We ran GGA-PBEsol on Pd in Fm-3m and found that its cell volume per atom is 15 A^3/atom. Measurements on it find a volume of 14.71 Å³/atom (diffraction).

When Zn2STe in P-4m2 ((001) biaxial strain, ε = +2.4%) is calculated with PET-OMat-S (machine-learned potential), the cell volume per atom is 25 A^3/atom.

When B1 KBr is calculated with DFT-LDA, the cell volume per atom is 33 A^3/atom. In experiments on it, the volume is 35.94 Å³/atom (diffraction).

We ran vdW-DF-C09 on TiCd in P4/nmm and found that its cell volume per atom is 18 A^3/atom. When it is measured, the volume is 18.88 Å³/atom (diffraction).

We ran PET-OMAD-S (machine-learned potential) on LuNi2B2C in I4/mmm and found that its cell volume per atom is 10 A^3/atom.

When brucite MgH2O2 (under uniaxial strain of +1% in the [11-20] direction) is calculated with PBE+D3(BJ), the cell volume per atom is 8 A^3/atom. When unstrained MgH2O2 (P-3m1) is measured, the volume is 8.15 Å³/atom (diffraction).

When rock-salt BaTe in Fm-3m ((110) biaxial strain, ε = -1%) is calculated with DFT-LDA, the cell volume per atom is 40 A^3/atom. In the lab, unstrained BaTe (Fm-3m) shows a volume of 42.62 Å³/atom (diffraction).

When B2AsN in P-4m2 is calculated with GGA-PBE, the cell volume per atom is 10 A^3/atom.

We ran MACE-MPA-0 (machine-learned potential) on hcp La in P63/mmc and found that its cell volume per atom is 37 A^3/atom. When La (Fm-3m) is measured, the volume is 37.03 Å³/atom (diffraction).

When rock-salt CaS (pressure: 2 GPa) is calculated with PET-OMAD-S (machine-learned potential), the cell volume per atom is 22 A^3/atom. When CaS (Fm-3m) at ambient pressure is measured, the volume is 23.03 Å³/atom (diffraction).

We ran GGA-PBEsol on CaC6 in Pm-3m and found that its cell volume per atom is 9 A^3/atom.

We ran GGA-PBEsol on Li3Au in Fm-3m (under uniaxial strain of -1.5% in the [001] direction) and found that its cell volume per atom is 15 A^3/atom. Measurements on unstrained Li3Au (Fm-3m) find a volume of 15.64 Å³/atom (diffraction).

When In2AlAs2Sb in I-4m2 is calculated with DFT-LDA, the cell volume per atom is 28 A^3/atom.

We ran GGA-PBEsol on beta-NaN3 and found that its cell volume per atom is 15 A^3/atom.

We ran PET-OMAD-S (machine-learned potential) on O3-NaCoO2 and found that its cell volume per atom is 9 A^3/atom.

We ran GFN1-xTB (tight binding) on c-Si and found that its cell volume per atom is 22 A^3/atom. Experiment gives it a volume of 20.02 Å³/atom (diffraction).

We ran PET-OMAD-S (machine-learned potential) on cubic BAs in F-43m and found that its cell volume per atom is 14 A^3/atom. In the lab, it shows a volume of 13.63 Å³/atom (diffraction).

When α-quartz SiO2 is calculated with rigid-ion Morse (force field), the cell volume per atom is 13 A^3/atom. Measurements on it find a volume of 12.56 Å³/atom (diffraction).

We ran r²SCAN on CsCl-type IrAl and found that its cell volume per atom is 13 A^3/atom.

When Hf2VN3 in P-3m1 is calculated with DFT-LDA (remark: doubtful), the cell volume per atom is 10 A^3/atom.

We ran PET-MAD-S 1.6 (machine-learned potential) on α-MoB2 in P6/mmm (pressure: 8 GPa) and found that its cell volume per atom is 8 A^3/atom. Measurements on MoB2 (P6/mmm) at ambient pressure find a volume of 8.27 Å³/atom (diffraction).

We ran GGA-PBE on NaCl-type SrTe (pressure: 1 GPa) and found that its cell volume per atom is 37 A^3/atom.

We ran rSCAN on Na3As-type Na3Sb ((0001) biaxial strain, ε = +1%) and found that its cell volume per atom is 30 A^3/atom. Measurements on unstrained Na3Sb (P63/mmc) find a volume of 29.48 Å³/atom (diffraction).

We ran DFT-LDA on zinc-blende BP in F-43m (under uniaxial strain of -1% in the [111] direction) and found that its cell volume per atom is 11 A^3/atom. As measured, unstrained BP (F-43m) has a volume of 11.68 Å³/atom (diffraction).

We ran GGA-PBEsol on CaAl2S4 in I-4 and found that its cell volume per atom is 22 A^3/atom.

We ran PET-OMAD-S (machine-learned potential) on B3 AlP (under uniaxial strain of -1% in the [001] direction) and found that its cell volume per atom is 20 A^3/atom.

We ran r²SCAN on TiWGe2 in P4mm and found that its cell volume per atom is 16 A^3/atom.

When Al3BN2P2 in P-4m2 (+1.6% uniaxial strain along [001]) is calculated with MACE-MPA-0+D3(BJ) (machine-learned potential), the cell volume per atom is 13 A^3/atom.

When NiAs-type SnCu in P63/mmc is calculated with PW91, the cell volume per atom is 19 A^3/atom. Measurements on it find a volume of 19.33 Å³/atom (diffraction).

When RbIn in Fd-3m is calculated with GGA-PBEsol, the cell volume per atom is 34 A^3/atom.

When ZB GaAs (pressure: 2 GPa) is calculated with PET-OMat-S+D3(BJ) (machine-learned potential), the cell volume per atom is 22 A^3/atom. Experiment gives GaAs (F-43m) at ambient pressure a volume of 22.59 Å³/atom (diffraction).

When HfCo2Si2 in I4/mmm is calculated with GGA-PBEsol, the cell volume per atom is 13 A^3/atom.